When gallium(III) phosphide (P = 0.5 GPa) is calculated with GFN1-xTB (tight binding), the average volume per atom is 22.4 Å^3/atom. In experiments on GaP (F-43m) at ambient pressure, the volume is 20.24 Å³/atom (diffraction).
When CuIr (P4/mmm) is calculated with DFT-PBE, the average volume per atom is 13.4 Å^3/atom.
We ran GFN1-xTB (tight binding) on face-centered cubic titanium (under biaxial strain of +0.8% in the (111) plane) and found that its average volume per atom is 18.5 Å^3/atom. In the lab, unstrained Ti (P63/mmc) shows a volume of 17.64 Å³/atom (diffraction).
When Bi2LuO4Br (P4/mmm, No. 123) is calculated with DFT (r2SCAN), the average volume per atom is 17.2 Å^3/atom. In experiments on it, the volume is 16.82 Å³/atom (diffraction).